Simulation summary

Calculations on Ti3TaN (Pm-3m) with DFT (r2SCAN) yield an average DOS within approximately ±0.2 eV of the Fermi level of 0.521 states/eV per atom.
With HSEsol, we obtain for Li$_2$ZnSnS$_3$Se (P1) a calculated smallest direct gap of 3.102 eV and a hole conductivity effective mass (directional harmonic mean) of 0.572 m₀.
With PET-OMat-S (machine-learned potential), we obtain for LaNi$_2$In$_2$B (P4/mmm) a minimum optical phonon frequency ω$_{min}$ at the Γ point (imaginary modes negative) of -73.30 1/cm.
With DFT (r2SCAN), we obtain for Cd6SSeTe4 (P3m1, no. 156) a m$_e$* of 0.11 m₀.
With DFT (r2SCAN), we obtain for CaBeF$_4$ (I4$_1$/a) (shear strain of +3.6% between the [110] and [001] directions) an average nearest-neighbor distance of 1.691 Å, a shortest bond length from Ca to its first coordination sphere of 2.324 Å and a maximum distance from Ca to its first-shell neighbors of 2.436 Å.
With DFT (PBEsol), we obtain for ordered CGe$_{0.5}$Si$_{3.5}$ (Imm2) a bulk modulus K of 117 GPa.
Calculations on W2VSi6 (Fmmm) with PBEsol+DMFT yield a largest persistent d-electron local moment in the paramagnet of 0.212 μB, a largest instantaneous d-shell magnetic moment of 1.802 μB and a quasi-particle mass in units of the bare band mass of 1.129.
Calculations on zinc blende ZnSe (shear strain of +5.4% between the [110] and [001] directions) with PET-OMat-S (machine-learned potential) yield a strain energy of 8.213 meV per atom and a shear stress τ of 2.044 GPa.
With hybrid DFT (HSE06), we obtain for ordered Cs$_{0.5}$Rb$_{0.5}$VAs$_2$ (F-43m) a volume of 35.6 Å³ per atom.
Calculations on KCaAs (P4/nmm) with DFT (PBEsol) yield a ΔE$_f$ of -0.85 eV atom⁻¹.
Calculations on BAlPSb (R3m) with DFT (r2SCAN) yield a volume of 19.5 Å³ per atom.
Calculations on Sr$_2$AgGa (P4/mmm) with SG4 yield a volume of 28.5 Å³ per atom.
Calculations on 1T-HfSe$_2$ (biaxial ε$_∥$ = +1.5%, (0001) plane) with r²SCAN+D3(BJ) yield a strain component in the direction normal to (0001) of -0.670 %.
With DFT (LDA), we obtain for Rb$_3$Al$_2$GaBi$_3$H$_3$ (R3) a ΔE$_f$ of -0.35 eV atom⁻¹.
With hybrid DFT (HSE06), we obtain for KCsO (P4/nmm) a calculated smallest direct gap of 2.349 eV.
Calculations on ordered Ga$_{0.5}$Al$_{0.5}$BN$_2$ (Cm) (biaxial ε$_∥$ = -2.4%, (100) plane) with PBEsol on HSE06 bands with spin–orbit coupling yield an isotropically averaged electron mobility μ$_e$ at 300 K of 68.31 cm²/(V s), a 300 K electron mobility averaged within the strain plane of 84.14 cm²/(V s), an electron mobility perpendicular to the strained plane at 300 K of 36.64 cm²/(V s), a μ$_h$ (300 K, directional average) of 71.81 cm²/(V s), a μ$_h$ (strain-plane average, 300 K) of 96.35 cm²/(V s) and a μ$_h$ (300 K, perpendicular to the strained plane) of 22.73 cm²/(V s).
With DFT (r2SCAN), we obtain for phi-AgIn$_2$ (I4/mcm) (biaxial ε$_∥$ = -2%, (001) plane) an average DOS within approximately ±0.2 eV of the Fermi level of 0.363 states/eV per atom and a half-trace of the in-plane stress tensor (compression negative) of -2.125 GPa.
Measurements on CdMgC2O6 (R-3) find a = 4.779, c = 15.688 Å (295 K, powder XRD). With DFT (r2SCAN), we obtain for dolomite-type CdMgC2O6 (R-3) a density of 4.140 g/cc, an average nearest-neighbor distance of 1.468 Å, a cell parameter a of 4.787 Å, a c of 15.57 Å and an average Cd-site bond length (6 nearest neighbors) of 2.318 Å.
With hybrid DFT (HSE06), we obtain for ordered ZnS$_{0.4}$Se$_{0.2}$Te$_{0.4}$ (Cm) (biaxial ε$_∥$ = -2%, (001) plane) a calculated bandgap of 1.92 eV.
With vdW-DF-C09, we obtain for TiVS$_4$ (P2/m) a magnetic moment of 0.04 μB/atom.
With hybrid DFT (HSE06), we obtain for TaTi$_2$SiC$_4$ (P3m1) a minimum optical phonon frequency ω$_{min}$ at the Γ point (imaginary modes negative) of 82.92 1/cm.
Calculations on CoCuAl$_5$ (Cm) with DFT (r2SCAN) yield an electron-phonon coupling constant λ of 0.408 and an electron MFP at 300 K of 7.655 nm.
With optB88-vdW, we obtain for Hf$_2$TaC$_2$ (R-3m) (in the unit cell of Hf$_2$ZrC$_2$) an average DOS within approximately ±0.2 eV of the Fermi level of 0.704 states/eV per atom.
Calculations on ordered Sn$_{0.2}$Ge$_{0.8}$S$_{0.4}$Se$_{0.6}$ (R3m) with DFT (PBEsol) yield a minimum optical phonon frequency ω$_{min}$ at the Γ point (imaginary modes negative) of 45.54 1/cm.
With CHGNet 0.3.0 (machine-learned potential), we obtain for RuO$_2$ (P4$_2$/mnm) (+0.5% [100] uniaxial strain) a strain energy of 0.029 meV per atom and a uniaxial stress (+ tensile, − compressive) of 0.197 GPa.
Calculations on Nb$_2$W$_2$CN$_3$ (P3m1) with DFT (r2SCAN) yield a ΔE$_f$ of -0.71 eV atom⁻¹.
With DFT (PBEsol), we obtain for In$_2$Ag$_2$SnSb (P4mm) an average DOS within approximately ±0.2 eV of the Fermi level of 0.358 states/eV per atom, a stiffness matrix element C11 of 69.65 GPa, a stiffness matrix element C12 of 43.79 GPa, a stiffness matrix element C13 of 54.96 GPa, a stiffness matrix element C33 of 58.35 GPa and a stiffness matrix element C44 of -2.01 GPa.
With DFT (PBEsol), we obtain for MnWB4 (Immm) a magnetic moment of 0.44 μB/atom.
Calculations on ZnCd$_2$Te$_3$ (P3m1) with DFT (r2SCAN) yield a calculated smallest direct gap of 1.156 eV.
With hybrid DFT (HSE06), we obtain for CsKHgF$_6$ (P3m1) a ΔE$_f$ of -1.68 eV atom⁻¹.
With DFT (PBEsol), we obtain for RaBaSe2 (R-3m) a bulk modulus K of 39 GPa.
With WC, we obtain for Co$_2$N (Pnnm) (shear strain of +5.4% between the [010] and [100] directions) an average DOS within approximately ±0.2 eV of the Fermi level of 0.884 states/eV per atom.